First-principles data

Formula	Symmetry	lab value	Theory	Stiffness matrix element C44 [GPa]	ν (Hill average)	Speed of sound (longitudinal, polycrystalline) [km/s]	v$_t$ (polycrystal) [km/s]	Θ$_D$ (elastic) [K]
Fe$_3$Co$_5$	P3m1, No. 156	-	MEAM (force field)	64.46	0.336	5.908	2.936	436.8
Ni$_3$Sb	I4/mmm, No. 139	-	PET-OMat-S (machine-learned potential)	75.64	0.328	5.122	2.592	369.0
Nb3CN2	P-62m	-	PET-OMAD-S (machine-learned potential)	159.7	0.247	8.012	4.645	693.2
LiNbO3-type magnesium titanate	R3c, No. 161	MgTiO3 (R-3): Debye temperature 687 K (from elastic constants, from the density and sound velocities measured by Liebermann); MgTiO3 (ilmenite structure, R-3): longitudinal speed of sound 8.38 km/s (polycrystal), transverse speed of sound 4.49 km/s (polycrystal)	SevenNet-0+D3(BJ) (machine-learned potential)	64.26	0.309	8.161	4.287	656.3